Calculated properties

We ran r2SCAN on scandium aluminate perovskite (Pnma, orthorhombic) and found that its atomic volume is 9.3 Å3/atom. In the lab, ScAlO3 (Pnma) shows a volume of 9.30 Å³/atom (293 K, diffraction).
We ran r2SCAN on RuSb3 (Im-3) and found that its atomic volume is 25.4 Å3/atom.